DFT results

| compound | symmetry | case | experimental value | theory | remark | result |
|---|---|---|---|---|---|---|
| AsBInN | Amm2 | - | - | sX-LDA | - | calculated smallest valence-to-conduction band gap at the same k-point 1.479 eV |
| AlAuHf | F-43m | +1% biaxial strain in the (001) plane, other dimensions held | - | DFT-r2SCAN | - | E_strain 3.776 meV atom⁻¹; mean in-plane stress (negative in compression) 2.940 GPa |
| gallium orthoniobate | C2/m | - | - | DFT-r2SCAN | - | calculated smallest valence-to-conduction band gap at the same k-point 4.303 eV |
| Cd4SSe3 | Pm | +1.6% biaxial strain in the (001) plane, other dimensions held | - | DFT-PBEsol | - | E_strain 5.030 meV atom⁻¹; mean in-plane stress (negative in compression) 1.790 GPa |
| BGaP2 | P-4m2 | at 4 GPa | - | LC-ωPBE | - | volume 14.7 Å^3/atom |
| BiSc3In2N6 | P3m1 | - | - | PBEsol+SOC | - | calculated smallest valence-to-conduction band gap at the same k-point 1.436 eV |
| Al2PSb | P3m1 | +2% biaxial strain in the (0001) plane | - | PET-OMAD-S (machine-learned potential) | - | E_strain 7.438 meV atom⁻¹; mean in-plane stress (negative in compression) 2.392 GPa |
| GaSe2Y | R-3m | - | - | DFT-PBEsol | without LO-TO splitting | ω_max(Γ) 206 cm^-1 |
| BrCClP2Sr2 | Cm | - | - | DFT-PBEsol | - | orientationally averaged effective hole mass (harmonic average) 0.647 m_e |
| As3PSn4Sr4 | Cm | - | - | DFT-r2SCAN | - | volume 29.6 Å^3/atom |
| S4TiV | P2/m | - | - | DFT (LDA) | - | magnetic moment per atom 0.00 μB per atom |
| BaIn2 | Imma | -1.5% biaxial strain in the (001) plane | - | DFT-PBEsol | without LO-TO splitting | ω_max(Γ) 146 cm^-1 |
| Hg4Se3Te | Amm2 | - | - | DFT-PBEsol | - | volume 30.2 Å^3/atom |
| trititanium tetranitride | C2/m | - | - | optB86b-vdW | - | orientationally averaged effective hole mass (harmonic average) 0.501 m_e |
| CuTeY2 | R3m | - | - | PET-OMat-S (machine-learned potential) | - | wavenumber of the lowest-lying optical phonon at the Brillouin zone centre (negative if imaginary) 102.5 cm^-1 |
| perovskite potassium metatantalate | - | +1.5% biaxial strain in the (110) plane | - | DFT-PBEsol | - | wavenumber of the lowest-lying optical phonon at the Brillouin zone centre (negative if imaginary) -134.6 cm^-1 |
| VCoGe | P63/mmc | -2.4% biaxial strain in the (0001) plane | - | DFT-HSE06 | - | calculated band gap 0.00 eV |
| wurtzite CdTe | P63mc | +0.5% uniaxial strain along [0001] | unstrained CdTe (F-43m): highest zone-centre phonon 141 cm⁻¹ (Raman scattering) | DFT-HSE06 | without LO-TO splitting | ω_max(Γ) 140 cm^-1 |
| F6RbV | R-3m | - | - | DFT-PBEsol | - | ΔH_f -2.89 eV/atom |
| Ca6Mg2O | Fm-3m | - | - | DFT-r2SCAN | - | incompressibility 30 GPa |
| AuCdCuSnTe4 | I-4 | - | - | optB88-vdW | - | volume 33.4 Å^3/atom |
| HfMoSi2C4 | P3m1 | -2% biaxial strain in the (0001) plane | - | SevenNet-l3i5 (machine-learned potential) | - | volume 12.4 Å^3/atom |
| Ga2InSb3 | Imm2 | - | - | DFT-PBEsol | - | wavenumber of the lowest-lying optical phonon at the Brillouin zone centre (negative if imaginary) 43.20 cm^-1; lattice thermal conductivity at room temperature, averaged over x, y and z 13.05 W m⁻¹ K⁻¹; lattice thermal conductivity (κ_xx + κ_yy + κ_zz)/3 at room temperature with one isotope per element 13.17 W m⁻¹ K⁻¹ |
| 4H-zinc monosulfide | - | +1% uniaxial strain along [11-20] | unstrained ZnS (phase not stated): refractive index 2.35 (nominal, over 0.4-20 um); unstrained ZnS (zincblende, F-43m): electronic permittivity 5.35 | DFT-r2SCAN | - | wavenumber of the lowest-lying optical phonon at the Brillouin zone centre (negative if imaginary) 56.73 cm^-1; average high-frequency dielectric constant 5.410; directionally averaged long-wavelength refractive index 2.326 |